Simulation summary

* Ir3Co2Ti3 in No. 189, -2.4% [0001] uniaxial strain: CHGNet 0.3.0 (machine-learned potential) (remark: without LO-TO splitting) highest-frequency Γ mode without LO–TO splitting 243 cm-1
* Zr2N in No. 164: r²SCAN (remark: without LO-TO splitting) highest-frequency Γ mode without LO–TO splitting 489 cm-1
* beta-Sn in I41/amd, +2% biaxial strain in the (110) plane: PET-OMAD-S (machine-learned potential) (remark: without LO-TO splitting) highest-frequency Γ mode without LO–TO splitting 127 cm-1 [expt.: Sn (β-Sn, I41/amd): highest zone-centre phonon 126.6 cm⁻¹ (Γ5 mode, zero-pressure value of fit to pressure data, Raman spectroscopy)]
* Zn5S3SeTe in No. 160, +3% (10-10) biaxial strain, out-of-plane dimension fixed: GGA-PBEsol (remark: without LO-TO splitting) highest-frequency Γ mode without LO–TO splitting 305 cm-1
* NbPt in P4/nmm: HSE06 (remark: without LO-TO splitting) highest-frequency Γ mode without LO–TO splitting 257 cm-1
* AlNiCoNb in No. 216, under an applied pressure of 3 GPa: r²SCAN (remark: without LO-TO splitting) highest-frequency Γ mode without LO–TO splitting 318 cm-1
* Mg2Si (magnesium silicide) in No. 225, under biaxial strain of +1% in the (111) plane: N12 (remark: without LO-TO splitting) highest-frequency Γ mode without LO–TO splitting 310 cm-1 [expt.: unstrained Mg2Si (Fm-3m): highest zone-centre phonon 267 cm⁻¹ (at 300 K)]
* MgNaRbO2 in No. 15, under biaxial strain of +1.5% in the (001) plane: r2SCAN+D3(BJ) (remark: without LO-TO splitting) highest-frequency Γ mode without LO–TO splitting 570 cm-1